Calculated properties

crystal & space group & case & method & remark & result & measured \\
\hline
orthorhombic ZnAlNO & Pmc21, orthorhombic & - & PET-OMat-S (machine-learned potential) & - & atomic volume 11 Å³ per atom & - \\
cristobalite-type boron arsenate & - & - & PET-MAD-S 1.6 (machine-learned potential) & - & atomic volume 11 Å³ per atom & volume 11.26 Å³/atom (diffraction) \\
TaZnAg & P4/nmm & - & DFT-PBEsol & - & lowest optical phonon frequency at Γ (imaginary shown as negative) 55.26 1/cm & - \\
monoclinic KInS & P21/m, monoclinic & - & r2SCAN+rVV10+SOC & - & atomic volume 29 Å³ per atom & - \\
tetragonal MgZn4Se5 & I-4m2, tetragonal & - & DFT-PBEsol & without LO-TO splitting & highest phonon wavenumber at q = 0 (without LO–TO splitting) 333 1/cm & - \\
tetragonal Co2Pt2NiAl & P4mm, tetragonal & - & TPSS & doubtful: it includes the strain energy of another functional's geometry & enthalpy of formation -0.2 eV/atom & - \\
trigonal Ga7AlN4P4 & P3m1, trigonal & - & DFT (r2SCAN) & - & enthalpy of formation -0.4 eV/atom & - \\
orthorhombic TiMoAgAl & Pmmm, orthorhombic & - & vdW-DF3-opt1 & doubtful: it includes the strain energy of another functional's geometry & enthalpy of formation -0.2 eV/atom & - \\
Fr2Mn2BrCl5 & Amm2 & - & hybrid DFT (HSE06) & not the ground state & atomic volume 32 Å³ per atom & - \\
triclinic GePb2Si2C4Sn & P1, triclinic & - & DFT (r2SCAN) & - & electron band mass 0.10 m_0 & - \\
tetragonal ZrMoSi6 & P4/mmm, tetragonal & in the unit cell of ZrMoAl6 & DFT (LDA) & - & mean density of states in a window of roughly ±0.2 eV centred on EF 0.733 states/eV per atom; maximum local spin moment 0.000 Bohr magnetons & - \\
hexagonal NbIrZn & P-62m, hexagonal & - & PET-OMat-S (machine-learned potential) & - & enthalpy of formation -0.4 eV/atom & - \\
monoclinic Nb3VS10 & Pm, monoclinic & - & r2SCAN+D3(BJ) & - & atomic volume 22 Å³ per atom & - \\
tetragonal AlInO2 & I4mm, tetragonal & uniaxial ε_[110] = +2%, ε⊥ = 0 & DFT (r2SCAN) & - & mean NN distance 1.994 Å; shortest Al nearest-neighbour distance 1.914 Å; longest Al–neighbour distance in the first coordination sphere 1.914 Å & - \\
BiSbSe3 & P2/m & - & r2SCAN+D3(BJ) & - & mean interatomic distance between bismuth and its 6 nearest neighbouring atoms 2.949 Å; mean interatomic distance between antimony and its 6 nearest neighbouring atoms 2.903 Å & - \\
8H-SiC & P63mc & +3% uniaxial strain along [1-100], other dimensions held & Tersoff (force field) & - & strain energy Es 13.61 meV per atom; uniaxial tensile stress (negative in compression) 13.79 GPa & - \\
ZrCoNiSi2 & I-4m2 & +2% uniaxial strain along [001], other dimensions held & PET-OMat-S (machine-learned potential) & without LO-TO splitting & highest phonon wavenumber at q = 0 (without LO–TO splitting) 458 1/cm & - \\
rhombohedral Ti2Pd2GeSi & R3m, rhombohedral & biaxial ε∥ = +1.2%, (0001) plane & PET-OMat-S (machine-learned potential) & - & strain energy Es 4.138 meV per atom; average in-plane normal stress (+ tensile, − compressive) 3.152 GPa & - \\
hexagonal TaNbInC & P-6m2, hexagonal & - & rev-vdW-DF2 & - & enthalpy of formation -0.5 eV/atom & - \\
monoclinic ZrTaSn2S4Se4 & C2/m, monoclinic & - & rVV10 & - & calculated energy band gap 0.0 eV & - \\
corundum-type indium sulphide & - & biaxial ε∥ = -3%, (11-20) plane & PBEsol+D3 & - & atomic volume 21 Å³ per atom & unstrained In2S3 (R-3c): volume 21.83 Å³/atom (diffraction) \\
triclinic CrGeF6 & P-1, triclinic & in the unit cell of CuGeF6 & DFT-PBEsol & - & lowest optical phonon frequency at Γ (imaginary shown as negative) 106.4 1/cm & - \\
tetragonal Li2LaGaO4 & I-42m, tetragonal & - & GAM & - & C13 62.81 GPa; C33 77.72 GPa; C44 45.71 GPa; Poisson's ratio (Hill) 0.293; longitudinal acoustic velocity (polycrystalline average) 5.386 km/s; S-wave velocity of the polycrystalline material 2.914 km/s & - \\
Pb3Cd2SeTe4 & R-3m & - & DFT (r2SCAN) & - & unit-cell edge length a 4.446 Å; lattice parameter c 54.24 Å; density ρ 7.702 g/cm^3; mean NN distance 3.088 Å & - \\